Calculations on Mo<sub>4</sub>TaTi (Cmmm, No. 65) with HSE06 hybrid DFT (remark: doubtful: it includes the strain energy of another functional's geometry) yield an enthalpy of formation of -0.17 eV per atom.

With HSE06 hybrid DFT, we obtain for delafossite CuAlO2 (R-3m) a calculated band gap E<sub>g</sub> of 3.48 eV.

Calculations on MoN<sub>4</sub>Sc<sub>3</sub>(010) (P2/c, No. 13) (12.4 Å thick) with HSE06 hybrid DFT (remark: doubtful: it includes the strain energy of another functional's geometry) yield a surface energy of 2.52 J m-2.

Calculations on Co<sub>2</sub>SiZn(110) (Fm-3m, No. 225) (7.9 Å thick) with r2SCAN meta-GGA yield a density of states N(E) averaged over approximately E<sub>F</sub> ± 0.2 eV of 0.680 states/eV per atom.

With GGA-PBEsol, we obtain for the (010) surface of RbCaBrI2 (P21/m) (9.2 Å film) a conduction band minimum below the vacuum level of 2.22 eV.

Calculations on KS<sub>2</sub>Tm (R-3m, No. 166) with GGA-PBEsol yield an atomic volume of 24.6 Å³/atom. In experiments on it, the volume is 24.92 Å³/atom (293 K, diffraction).

Calculations on a neutral scandium vacancy (V<sub>Sc</sub>) (site 2 of 3) in AlInN<sub>8</sub>Sc<sub>6</sub> (P-42m, No. 111) (pure-element reservoirs, 32-atom supercell) with vdW-DF-cx (remark: doubtful: it includes the strain energy of another functional's geometry) yield a defect formation enthalpy ΔH<sub>f</sub> of 9.40 eV.

Calculations on Al<sub>4</sub>CoPt<sub>2</sub> (R-3m, No. 166) with r2SCAN+rVV10 yield a density of states N(E) averaged over approximately E<sub>F</sub> ± 0.4 eV of 0.205 states/eV per atom.

With HSE06 hybrid DFT, we obtain for Al<sub>2</sub>PbSnTi<sub>12</sub> (P3m1, No. 156) a calculated band gap E<sub>g</sub> of 0.00 eV.

With r2SCAN meta-GGA, we obtain for O<sub>6</sub>Ru<sub>2</sub>Sr(11-20) (P-31m, No. 162) (10.5 Å thick) a surface energy of 0.76 J m-2.

With vdW-DF-C09, we obtain for Sn substituting for Nb (site 2 of 2) in NbSe2 (P63/mmc) (1 in 12) (remark: doubtful: it includes the strain energy of another functional's geometry) a substitution energy E<sub>sub</sub> of 3.30 eV.

Calculations on gold on the mercury site (Au<sub>Hg</sub>) in Cd<sub>2</sub>Hg<sub>2</sub>SeTe<sub>3</sub> (Pmm2, No. 25) (1 out of 8) with DFT-LDA (remark: doubtful: it includes the strain energy of another functional's geometry) yield a substitution energy E<sub>sub</sub> of 0.76 eV.

With GGA-PBEsol, we obtain for Re substituting for Si in chalcopyrite CdSiAs2 (I-42d) (1 in 8) a unit-cell parameter a of 5.887 Å, a cell length c of 11.02 Å, a mean dopant-site bond length (CN = 4) of 2.362 Å and an atomic volume change ΔΩ/Ω<sub>0</sub> of 0.489 %.

With rVV10, we obtain for carbon on the sulfur site (C<sub>S</sub>) in CdI2-type S<sub>2</sub>Si (1 out of 48) a substitution energy E<sub>sub</sub> of 4.11 eV.

Calculations on Br<sub>12</sub>Cs<sub>3</sub>Pb<sub>4</sub>Rb (Im-3m, No. 229) with HSE06 hybrid DFT yield an atomic volume of 42.3 Å³/atom.

With GGA-PBEsol, we obtain for Al<sub>2</sub>Rh<sub>2</sub>Sr(100) (P4/nmm, No. 129) (6.5 Å thick) a surface energy of 1.40 J m-2.